hexagonal Li$_2$MgSb (P6$_3$/mmc, #194) by LDA (VWN) -> density of states N(E) averaged over approximately E$_F$ ± 0.2 eV 0.459 states/eV per atom
monoclinic RuCoCu$_4$Al$_6$ (P2/m, #10), at 6 GPa by GGA-PBEsol -> V/N 13.0 Å³/atom
cubic IrTi (Pm$\bar{3}$m, #221) by PW91 -> calculated E$_g$ 0.00 eV; vs experiment: IrTi (phase not stated): band gap = 0 eV (a metal, no gap)
VTe2, sheet, +0.75% uniaxial strain in its plane, at right angles to a shortest lattice vector by PET-OMat-S (machine-learned potential) -> strain energy 0.275 meV per atom, in-plane uniaxial stress (+ tensile, − compressive) 0.323 N/m
orthorhombic GeSi$_7$ (Amm2, #38), +1% uniaxial deformation along [001] by Tersoff (force field) -> strain energy 0.590 meV per atom, stress along the uniaxial loading direction (positive for tension) 0.949 GPa
hexagonal Al$_2$BN$_3$ (P6$_3$mc, #186) by PET-OMat-S (machine-learned potential) -> ΔH$_f$ -1.10 eV/atom
tetragonal RuCoPd$_2$Si$_8$ (P4mm, #99), under biaxial strain of -1.5% in the (001) plane by WC -> calculated E$_g$ 0.00 eV
monoclinic MgZn$_2$O$_3$ (Cm, #8), under biaxial strain of +1.5% in the (001) plane by HSE06@PBE -> calculated E$_g$ 3.41 eV; vs experiment: MgZn2O3 (alloy, P63mc): band gap = 3.99 eV (film, optical transmission)